DFT (PBEsol) gives PbBPF10 in P-62m, hexagonal a calculated min. direct gap of 5.923 eV. HSE06@PBE predicts that Sr2In2O5 in Ima2 (on the lattice of Ba2In2O5) has a calculated min. direct gap of 2.092 eV. DFT (PBE) gives LaSnAlTiO6 in F-43m, cubic ([111] axis strained uniaxially by +1%) (remark: doubtful: the cell's symmetry or starting geometry may have kept it from a lower structure) a calculated min. direct gap of 2.138 eV. PBE0@PBE gives γ-gallium monoselenide (+2% (0001) biaxial strain, out-of-plane dimension fixed) (remark: doubtful: the step to a band edge, which was taken from another method's bands, may not hold here) a calculated min. direct gap of 1.371 eV. In the lab, unstrained GaSe (R3m) shows a band gap of 2.0 eV. HSE06 hybrid DFT predicts that ordered InP0.25As0.75 in P3m1, trigonal has a calculated min. direct gap of 0.407 eV. HSE06@PBE predicts that ZrO2 (zirconium(IV) oxide) in P42/nmc, tetragonal (7.5 GPa) has a calculated min. direct gap of 6.280 eV. As measured, ZrO2 (tetragonal, P42/nmc) has a smallest direct gap of 5.87 eV (film, nanostructure, 5 nm layers in Al2O3 nanolaminate, Al2O3 absorption subtracted, optical transmission and reflection). GW (G0W0@PBE) gives ordered Ge0.5Si0.5S2 in I-4, tetragonal (+3% [001] uniaxial strain, lateral dimensions fixed) a calculated min. direct gap of 3.951 eV. mBJ predicts that β-Ge3N4 in P63/m has a calculated min. direct gap of 3.619 eV. DFT (PBEsol) predicts that Lu3AsSe3 in R3m has a calculated min. direct gap of 0.802 eV. HSE06@PBE gives CdZnSSe in Pmm2 (+1.6% biaxial strain in the (001) plane) a calculated min. direct gap of 1.767 eV. In experiments on Cd0.5Zn0.5S0.5Se0.5 (wurtzite, P63mc), the band gap is 2.43 eV (film, 300 K, optical transmission). GW (G0W0@PBE) predicts that BC2N in Pmm2, orthorhombic ([010] axis strained uniaxially by +1.5%) has a calculated min. direct gap of 3.043 eV. PBE+D3(BJ) predicts that ordered WS1.5Se0.5 in Cm, monoclinic ([010] axis strained uniaxially by -1%) has a calculated min. direct gap of 1.476 eV. HSE06@PBE gives ordered SnS1.5Se0.5 in Cm, monoclinic ((100)-plane biaxial strain: -1.5%) a calculated min. direct gap of 1.826 eV. HSE06@PBE gives SbRb3 in Fm-3m (on the lattice of SbK3) a calculated min. direct gap of 1.850 eV. As measured, unstrained SbRb3 (β, Fm-3m) has a band gap of 1.0 eV. r2SCAN+D3(BJ) predicts that Sb4S4BrI3 in Pm (+1% uniaxial strain along [001], other dimensions held) has a calculated min. direct gap of 1.782 eV. DFT (PBEsol) gives Ga5AlSb6 in R3, rhombohedral (remark: doubtful: the gap is so narrow that the bands may be crossed or inverted) a calculated min. direct gap of 0.079 eV.